DFT results

Formula & Space group & Functional & Bulk modulus B$_{0}$ [GPa] & lab value \\
\hline
RuNiBa2O6 & Fm-3m & r²SCAN+U & 143 & - \\
Zr$_{3}$Cr$_{2}$Ga$_{6}$ & Pmmn & r²SCAN & 107 & - \\
MgPd$_{8}$Cu$_{2}$ & C2/m & r²SCAN & 164 & - \\
VMnRuGa & F-43m & r²SCAN & 166 & - \\
MnNiPd$_{2}$ & P4/mmm & r²SCAN & 167 & - \\
ZnFeF$_{5}$ & P-1 & r²SCAN+U & 61 & - \\
Sc$_{2}$CrFeSi$_{2}$C & Cm & r²SCAN & 139 & - \\
sodium hexanitrorhodate(III) & R-3m & r²SCAN & 37 & - \\
hexagonal BaAl2O4 & P63 & r²SCAN & 92 & - \\
Y$_{3}$Ir$_{2}$Cu$_{2}$Si$_{4}$ & Immm & r²SCAN & 138 & - \\
Sr$_{2}$Pd$_{6}$P & C2/m & r²SCAN & 103 & - \\
inverse spinel magnesium orthotitanate & Imma & r²SCAN & 160 & Mg2TiO4 (cubic inverse spinel, Fd-3m): bulk modulus 148 GPa (powder, 300 K, high-pressure XRD) \\